{"formula": "WC-type NbN", "case": "external pressure of 4 GPa", "xc": "GGA-PBE", "remark": "without LO-TO splitting", "highest phonon wavenumber at q = 0 (without LO–TO splitting) [cm^-1]": 531}
{"formula": "CaH2O2", "case": "2D form", "xc": "r²SCAN", "CBM depth below vacuum [eV]": 0.8}
{"formula": "IrScSi3", "sg": "I4mm, tetragonal", "xc": "GGA-PBE", "volume per atom [Å³ per atom]": 16}
{"formula": "Hf3Ti2CrN6", "sg": "Pm", "xc": "PET-OMat-S (machine-learned potential)", "bulk modulus [GPa]": 238}
{"formula": "AlInO3", "sg": "I4/mcm, tetragonal", "xc": "GGA-PBE", "m_e* [m_0]": 0.21}
{"formula": "rock-salt SrTe", "sg": "Fm-3m", "xc": "WC", "m_e* [m_0]": 0.33}
{"formula": "NbTaP4", "sg": "Cm, monoclinic", "case": "+0.75% [100] uniaxial strain", "xc": "GGA-PBE", "length of lattice vector a [angstrom]": 8.967, "b lattice parameter [angstrom]": 3.284, "cell parameter along the c axis [angstrom]": 7.550, "mass density [g/cc]": 6.818, "mean nearest-neighbour distance [angstrom]": 2.474, "shortest Nb–X distance (X in the first shell) [angstrom]": 2.581}
{"formula": "Ge7Si", "sg": "Pmm2, orthorhombic", "case": "(100) biaxial strain, ε = +3%", "xc": "GGA-PBEsol", "longest Si bond length in the first coordination shell [angstrom]": 2.464, "ε_⊥ (normal to the (100) plane) [%]": -1.359}
{"formula": "Al3ScO6", "sg": "R3, rhombohedral", "xc": "GGA-PBEsol", "computed E_g^dir [eV]": 5.266}
{"formula": "GaCuTe2", "sg": "C2/m, monoclinic", "xc": "MACE-MPA-0 (machine-learned potential)", "formation energy [eV/atom]": -0.1, "measured": "GaCuTe2 (I-42d): formation enthalpy -168.2 kJ/mol"}
{"formula": "C11b WSi2", "case": "-3% [100] uniaxial strain", "xc": "rev-vdW-DF2", "volume per atom [Å³ per atom]": 13, "measured": "unstrained WSi2 (I4/mmm): volume 13.48 Å³/atom (diffraction)"}
{"formula": "Pb2CoCdO4", "sg": "P4/mmm", "xc": "r²SCAN", "electronic density of states near the Fermi level (within about 0.2 eV) [states/eV per atom]": 0.537, "near-E_F spin polarization [%]": -75.70, "largest on-site spin moment [Bohr magnetons]": 1.942}